## HgMn3STe3 (space group Amm2)
HSE results
remark: not the ground state
highest spin moment of any atom: 4.661 Bohr magnetons

## MoF3 (space group R-3c)
DFT-LDA results
remark: not the ground state; doubtful: it relaxed to a cell whose proportions differ from the given one's by over 8%
highest spin moment of any atom: 2.467 Bohr magnetons
measured: ordered moment = 3 μB (rhombohedral VF3 type, for Mo, approximate, neutron diffraction)

## Cu2NiPt (space group P4/mmm), on the lattice of Cu2NiCo
PBEsol+SOC results
highest spin moment of any atom: 0.000 Bohr magnetons

## Ba2LaRuO6 (space group R-3)
DFT-LDA results
remark: not the ground state
highest spin moment of any atom: 1.841 Bohr magnetons
measured: Ba2LaRuO6 (P-1): ordered moment = 1.96 μB (powder, for Ru, neutron diffraction)